- Cr3TlTe3 (P6_3/m, No. 176): SevenNet-l3i5 (machine-learned potential) (remark: without LO-TO splitting) top optical phonon 322 cm⁻¹
- Li3Ti2Zn3 (P4mm): PBE volume 16.1 Å³ per atom
- HfVTe4, sheet: HSE06 largest spin moment on one atom 1.840 μB
- BaBiS2Br (I4mm, No. 107): PBEsol energy of formation -1.14 eV per atom
- Mn2NiGaN (P4/mmm, No. 123): LDA computed band gap 0.00 eV
- NaCr2S4 (P2/m): HSE06 largest spin moment on one atom 2.787 μB
- NbMoAl6 (P4/mmm, No. 123), external pressure of 16 GPa: SevenNet-0 (machine-learned potential) volume 14.2 Å³ per atom
- cubic double perovskite strontium zinc tungstate, external pressure of 2 GPa: PET-OMat-S (machine-learned potential) volume 12.9 Å³ per atom [observed: Sr2ZnWO6 (Fm-3m) at ambient pressure: volume = 12.59 Å³/atom (diffraction)]
- tau-Nb2Co21B6: PBE energy of formation -0.27 eV per atom
- MnCdSn2O6 (R3, No. 146), same cell size and shape as CaCdSn2O6: PBE (remark: doubtful) density of states within about 0.2 eV of the Fermi level 0.040 states/eV per atom, spin polarisation near the Fermi level 80.67 %
- SiO2 (P6222), -0.5% uniaxial strain along [0001]: PBE lattice constant a 5.117 Å, lattice constant c 5.560 Å, density 2.374 g/cm³, mean distance to the nearest neighbour 1.622 Å, shortest distance from O to its first shell of neighbours 1.622 Å, longest distance from O to its first shell of neighbours 1.622 Å [observed: unstrained SiO2 (high quartz (hexagonal), P6222): a = 5.01, c = 5.47 Å (high-temperature form); unstrained SiO2 (β-quartz, P6222): density = 2.53 g/cm³ (high-temperature form)]
- Zn2SSe (P-4m2, No. 115): r²SCAN+D3(BJ)-ATM shear modulus (Hill average) 32.76 GPa, Young's modulus (Hill average) 85.60 GPa, elastic constant C11 126.6 GPa, elastic constant C12 34.38 GPa, elastic constant C13 60.32 GPa
- Ga7P6As (R3m, No. 160): LDA (remark: without LO-TO splitting) top optical phonon 393 cm⁻¹
- Ta2Nb3C5 (P-6m2, No. 187): PET-MAD-S 1.6 (machine-learned potential) bulk modulus 227 GPa
- HgZnSeTe (P3m1, No. 156): PBE energy of formation -0.37 eV per atom
- carborundum (Cm, No. 8): GFN1-xTB (tight binding) computed smallest direct gap 2.514 eV [observed: SiC (3C, F-43m): smallest direct gap = 6.0 eV (298 K)]
- Hg2Mn4Se5Te (P3m1, No. 156): SevenNet-l3i5 (machine-learned potential) (remark: without LO-TO splitting) top optical phonon 184 cm⁻¹
- titanium(IV) oxide (P6_222, No. 180), external pressure of 6 GPa: r2SCAN computed smallest direct gap 4.274 eV [observed: TiO2 (anatase, I41/amd) at ambient pressure: smallest direct gap = 3.5 eV]
- Co4GeSi3 (R3, No. 146), -1.2% (10-10) biaxial strain: GFN1-xTB (tight binding) volume 11.5 Å³ per atom
- NbMoN2 (Imm2, No. 44), +3% (001) biaxial strain: PBE density of states within about 0.2 eV of the Fermi level 0.383 states/eV per atom, energy relative to the unstrained cell 40.71 meV/atom, mean in-plane stress, positive in tension 19.47 GPa
- MnCoB4 (Pmm2, No. 25), +1.2% (001) biaxial strain: PBEsol lattice constant a 2.843 Å, lattice constant b 4.389 Å, lattice constant c 3.729 Å, density 5.607 g/cm³, mean distance to the nearest neighbour 1.885 Å, shortest distance from Mn to its first shell of neighbours 2.032 Å
- In4Te2SeS, isolated sheet: PBE0@PBE (remark: doubtful) ionization potential 5.92 eV
- CoNi2Si6 (Immm, No. 71), uniaxial strain ∥ [100]: -3%: PBEsol volume 12.6 Å³ per atom
- Sn3Ge3Si4 (Imm2, No. 44), -1.5% (001) biaxial strain: MACE-MPA-0 (machine-learned potential) energy relative to the unstrained cell 2.661 meV/atom, mean in-plane stress, positive in tension -1.145 GPa